Simulation summary

Formula & Space group & Functional & Remark & Volume per atom [Å^3/atom] & experiment \\
\hline
Mo2Cr & P-3m1 & MACE-MPA-0 (machine-learned potential) & - & 15 & - \\
TaMoRhCo & Fmmm & HSE & - & 14 & - \\
In3Ag5 & Amm2 & HSE & - & 20 & - \\
Pd2Au3In2 & C2/m & r²SCAN & - & 18 & - \\
SrCu2O3 & P2/m & LDA & - & 13 & - \\
CaAuGa & C2/m & PET-MAD-S 1.6 (machine-learned potential) & - & 21 & CaAuGa (Pnma): volume = 21.31 Å³/atom (diffraction) \\
Ga3AlIn2Sb3As3 & P1 & GGA-PBEsol & - & 27 & - \\
NaLiRu2O6 & C2 & MACE-MPA-0 (machine-learned potential) & doubtful: it relaxed to a cell whose proportions differ from the given one's by over 8% & 13 & - \\
Ti5SiO12 & P1 & MACE-MPA-0 (machine-learned potential) & - & 19 & - \\
Cu6BiAsTe8 & Amm2 & PET-OMAD-S (machine-learned potential) & - & 27 & - \\
SrPbH6 & R-3 & LDA & doubtful & 11 & - \\
Cu9CoSb2 & P-3m1 & r²SCAN & - & 13 & - \\
Sr2Mg2ZnAu3Ga4 & Cm & MACE-MPA-0 (machine-learned potential) & - & 22 & - \\
Co2Pd2Ni5 & C2/m & GGA-PBEsol & - & 11 & - \\
AgCu2BiSe4 & Fmm2 & PET-OMat-S (machine-learned potential) & - & 26 & - \\
TaVCdBr6 & Cm & rev-vdW-DF2 & - & 25 & - \\